{"compound": "Li2AcPO", "space_group": "Cmcm", "method": "HSE06 hybrid DFT", "calculated lowest direct bandgap [eV]": 0.95, "calculated Eg^SOC [eV]": 0.96, "calculated lowest direct bandgap including spin-orbit interaction [eV]": 0.96}
{"compound": "Sr3SbI3", "space_group": "Pm-3m", "method": "HSE06 hybrid DFT", "calculated lowest direct bandgap [eV]": 1.93, "calculated Eg^SOC [eV]": 1.74, "calculated lowest direct bandgap including spin-orbit interaction [eV]": 1.74}
{"compound": "Cs2Cu2PdBr6", "space_group": "C2/m", "method": "HSE06 hybrid DFT", "calculated lowest direct bandgap [eV]": 1.81, "calculated Eg^SOC [eV]": 1.64}
{"compound": "NiPtSbO6", "space_group": "P42nm", "method": "HSE06 hybrid DFT", "calculated lowest direct bandgap [eV]": 0.67}
{"compound": "ordered Na0.5Li0.5Te0.5Se1.5", "space_group": "P21/m", "method": "HSE06 hybrid DFT", "calculated lowest direct bandgap [eV]": 1.31, "calculated Eg^SOC [eV]": 1.02, "calculated lowest direct bandgap including spin-orbit interaction [eV]": 1.20}
{"compound": "Al7Se10", "space_group": "R32", "method": "HSE06 hybrid DFT", "calculated lowest direct bandgap [eV]": 3.06, "calculated Eg^SOC [eV]": 3.02}
{"compound": "V2Te2O9", "space_group": "P21/c", "experiment": "V2Te2O9 (Fdd2): optical gap = 2.0 eV (roughly, from the cutoff near 620 nm, at an unstated temperature, by optical transmission, on a single crystal)", "method": "r2SCAN meta-GGA", "calculated lowest direct bandgap [eV]": 2.23, "calculated Eg^SOC [eV]": 2.19}
{"compound": "RbHgF2", "space_group": "Pm", "method": "HSE06 hybrid DFT", "calculated lowest direct bandgap [eV]": 4.12, "calculated Eg^SOC [eV]": 3.11, "calculated lowest direct bandgap including spin-orbit interaction [eV]": 4.13}
{"compound": "KEuPS4", "space_group": "Pnma", "method": "HSE06 hybrid DFT", "calculated lowest direct bandgap [eV]": 2.24}
{"compound": "LiCl5", "space_group": "Cm", "method": "HSE06 hybrid DFT", "calculated lowest direct bandgap [eV]": 3.49, "calculated Eg^SOC [eV]": 3.39}
{"compound": "Na2ZnSe2", "space_group": "Ibam", "experiment": "band gap = 2.9 eV (powder, diffuse reflectance)", "method": "r2SCAN meta-GGA", "calculated lowest direct bandgap [eV]": 2.54}
{"compound": "BaIn2O4", "space_group": "P21/m", "experiment": "BaIn2O4 (monoclinic, P21/c): band gap = 2.8 eV (powder, diffuse reflectance)", "method": "GW (G0W0@r2SCAN)", "calculated lowest direct bandgap [eV]": 4.20, "renormalisation factor Z at the valence-band maximum": 0.76, "spectral weight of the quasiparticle peak at the CBM": 0.83, "calculated Eg^SOC [eV]": 4.09, "calculated lowest direct bandgap including spin-orbit interaction [eV]": 4.20}
{"compound": "Tl2MnPuCl8", "space_group": "P2/m", "method": "HSE06 hybrid DFT", "calculated lowest direct bandgap [eV]": 1.21}
{"compound": "In(O2)F4", "space_group": "C2/m", "method": "HSE06 hybrid DFT", "calculated lowest direct bandgap [eV]": 2.50}
{"compound": "Si2H6Se", "space_group": "P43212", "method": "HSE06 hybrid DFT", "calculated lowest direct bandgap [eV]": 4.82, "calculated Eg^SOC [eV]": 4.81}
{"compound": "CaTcCl6", "space_group": "C2/m", "method": "HSE06 hybrid DFT", "calculated lowest direct bandgap [eV]": 3.14}
{"compound": "FrNiAsO4", "space_group": "R-3", "method": "HSE06 hybrid DFT", "calculated lowest direct bandgap [eV]": 4.44, "calculated Eg^SOC [eV]": 4.44}
{"compound": "cubic Cs3Sb", "space_group": "Fm-3m", "experiment": "band gap = 1.6 eV (DO3); Cs3Sb (alloy, Fd-3m): band gap = 1.6 eV (300 K)", "method": "GW (G0W0@r2SCAN)", "calculated lowest direct bandgap [eV]": 2.16, "renormalisation factor Z at the valence-band maximum": 0.74, "spectral weight of the quasiparticle peak at the CBM": 0.78, "calculated Eg^SOC [eV]": 1.77, "calculated lowest direct bandgap including spin-orbit interaction [eV]": 2.05}
{"compound": "Er2GeCl2", "space_group": "P-3m1", "method": "HSE06 hybrid DFT", "remark": "4f levels left out", "calculated lowest direct bandgap [eV]": 0.94}
{"compound": "CsPO2Cl2", "space_group": "Pnma", "method": "HSE06 hybrid DFT", "calculated lowest direct bandgap [eV]": 6.36, "calculated Eg^SOC [eV]": 6.33}
{"compound": "C9H20Br5N", "space_group": "I-4", "method": "HSE06 hybrid DFT", "calculated lowest direct bandgap [eV]": 4.06, "calculated Eg^SOC [eV]": 3.59}
{"compound": "CeGaBr", "space_group": "P-3m1", "method": "HSE06 hybrid DFT", "calculated lowest direct bandgap [eV]": 0.35}
{"compound": "KNaAgCl3", "space_group": "P21/m", "method": "HSE06 hybrid DFT", "calculated lowest direct bandgap [eV]": 3.91, "calculated Eg^SOC [eV]": 3.88}
{"compound": "Tl3TmSb2Se6", "space_group": "C2/m", "method": "HSE06 hybrid DFT", "remark": "4f levels left out", "calculated lowest direct bandgap [eV]": 1.26, "calculated Eg^SOC [eV]": 0.90, "calculated lowest direct bandgap including spin-orbit interaction [eV]": 1.11}
{"compound": "LiSrNb2O6F", "space_group": "I-4m2", "method": "HSE06 hybrid DFT", "calculated lowest direct bandgap [eV]": 4.16, "calculated Eg^SOC [eV]": 3.39}
{"compound": "Tl2CeGeS4", "space_group": "P2/m", "method": "HSE06 hybrid DFT", "calculated lowest direct bandgap [eV]": 0.97, "calculated Eg^SOC [eV]": 0.83, "calculated lowest direct bandgap including spin-orbit interaction [eV]": 0.85}
{"compound": "C3H12NNaO8P2", "space_group": "P-1", "method": "HSE06 hybrid DFT", "calculated lowest direct bandgap [eV]": 6.77, "calculated Eg^SOC [eV]": 6.67}
{"compound": "Ag2CuNiF6", "space_group": "P21/c", "method": "r2SCAN+U", "calculated lowest direct bandgap [eV]": 2.04}
{"compound": "Li3Bi2PuSe6", "space_group": "C2/m", "method": "HSE06 hybrid DFT", "calculated lowest direct bandgap [eV]": 2.21}
{"compound": "NaLiSiF6", "space_group": "P312", "method": "HSE06 hybrid DFT", "calculated lowest direct bandgap [eV]": 10.43, "calculated Eg^SOC [eV]": 10.28}
{"compound": "Na6PdF8", "space_group": "Fm-3m", "method": "r2SCAN meta-GGA", "calculated lowest direct bandgap [eV]": 2.32}
{"compound": "C8H12BGaIN4S2", "space_group": "C2/m", "method": "HSE06 hybrid DFT", "calculated lowest direct bandgap [eV]": 3.51, "calculated Eg^SOC [eV]": 3.37, "calculated lowest direct bandgap including spin-orbit interaction [eV]": 3.48}